Simulation summary

CaHf(BO$_{3}$)$_{2}$ (space group R$\bar{3}$) / HSE06 / theoretical minimum direct band gap: 6.97 eV / theoretical E$_{g}$ (with SOC): 6.96 eV / calculated density: 4.93 g/cm^3 / E$_{compound}$ − E$_{competing}$ phases: -2 meV per atom
Li2PdO2 (space group Immm) / HSE06 / theoretical minimum direct band gap: 3.73 eV
Ge2ON2 (space group Cmc21) / HSE06 / theoretical minimum direct band gap: 4.51 eV / theoretical E$_{g}$ (with SOC): 4.36 eV
langasite-type STGS / r2SCAN / theoretical minimum direct band gap: 4.75 eV
CuNbO$_{3}$ (space group C2/m) / HSE06 / theoretical minimum direct band gap: 2.28 eV / theoretical E$_{g}$ (with SOC): 2.24 eV [observed: smallest direct gap 2.09 eV (powder, diffuse reflectance), band gap 2.0 eV (monoclinic)]
ZnBe$_{2}$Te$_{3}$ (space group Cc) / HSE06 / theoretical minimum direct band gap: 3.12 eV / theoretical E$_{g}$ (with SOC): 2.44 eV
beta-mercury sulfide (space group F$\bar{4}$3m) / HSE06 / theoretical minimum direct band gap: 0.39 eV / theoretical E$_{g}$ (with SOC): 0.34 eV [observed: HgS (F-43m): optical gap 0.54 eV (film, absorption edge from transmission and reflection)]
Ba$_{2}$LaTaO$_{6}$ (space group C2/m) / HSE06 / theoretical minimum direct band gap: 5.21 eV
Cd4Te2SeS (space group I-42m) / HSE06 / theoretical minimum direct band gap: 1.38 eV
AgCd$_{2}$InSe$_{2}$S$_{2}$ (space group Cm) / r²SCAN+rVV10 / theoretical minimum direct band gap: 0.43 eV
zirconium molybdate (space group P$\bar{3}$m1) / rev-vdW-DF2 / theoretical minimum direct band gap: 3.21 eV
CaGa$_{2}$P$_{2}$ (space group P6$_{3}$/mmc) / HSE06 / theoretical minimum direct band gap: 1.58 eV / theoretical E$_{g}$ (with SOC): 0.75 eV
PtIn$_{6}$Ge$_{2}$O$_{9}$ (space group Fm$\bar{3}$m) / HSE06 / theoretical minimum direct band gap: 2.71 eV / theoretical E$_{g}$ (with SOC): 2.55 eV
orthorhombic indium monosulfide (space group Pnnm) / HSE06 / theoretical minimum direct band gap: 2.27 eV / theoretical E$_{g}$ (with SOC): 1.52 eV [observed: smallest direct gap 2.58 eV (orthorhombic, single crystal, 10 K, optical absorption), band gap 2.07 eV (β, orthorhombic, indirect)]
Si$_{2}$Te (space group I$\bar{4}$2m) / HSE06 / theoretical minimum direct band gap: 0.39 eV
CsVN2 (space group Fd-3m) / r2SCAN / theoretical minimum direct band gap: 0.79 eV
Ba$_{4}$VN$_{4}$ (space group P$\bar{1}$) / r²SCANh / theoretical minimum direct band gap: 0.58 eV / theoretical E$_{g}$ (with SOC): 0.49 eV / calculated density: 5.33 g/cm^3 / E$_{compound}$ − E$_{competing}$ phases: 27 meV per atom
Rb$_{3}$I$_{2}$Br (space group Immm) / HSE06 / theoretical minimum direct band gap: 4.92 eV
LaZrSbO$_{6}$ (space group P312) / HSE06 / theoretical minimum direct band gap: 5.15 eV / theoretical E$_{g}$ (with SOC): 5.14 eV / calculated density: 5.72 g/cm^3 / E$_{compound}$ − E$_{competing}$ phases: 41 meV per atom
HfTi$_{7}$V$_{16}$O$_{56}$ (space group R$\bar{3}$) / HSE06 / theoretical minimum direct band gap: 3.55 eV / theoretical E$_{g}$ (with SOC): 3.55 eV
LaBN2 (space group P-1) / HSE06 / theoretical minimum direct band gap: 3.42 eV
stannite Cu2HgGeTe4 (space group I-42m) / r²SCANh / theoretical minimum direct band gap: 0.39 eV / calculated density: 6.63 g/cm^3 / E$_{compound}$ − E$_{competing}$ phases: -9 meV per atom [observed: density 6.783 g/cm³ (stannite, 300 K, X-ray)]
Zn$_{2}$GeTe$_{4}$ (space group I$\bar{4}$) / HSE06 / theoretical minimum direct band gap: 1.18 eV
Cu$_{2}$MgP$_{2}$S$_{6}$ (space group R3) / HSE06+D3 / theoretical minimum direct band gap: 3.76 eV / calculated density: 3.29 g/cm^3 / E$_{compound}$ − E$_{competing}$ phases: 11 meV per atom